Calculated properties

HSE06@PBE gives the (100) facet of alpha-PbO2-type SnO2 (space group Pbcn) (9.5 Å thick film) a computed minimum direct band gap of 2.869 eV. Experimentally, SnO2 (Pbcn) has a band gap of 3.79 eV (film, (100) face, optical transmittance).
PBE+D3 gives a freestanding sheet of orthorhombic SnO (space group Pmn21) (N = 3 layers) a computed minimum direct band gap of 2.018 eV. In the lab, bulk SnO (P4/nmm) shows a smallest direct gap of 2.27 eV.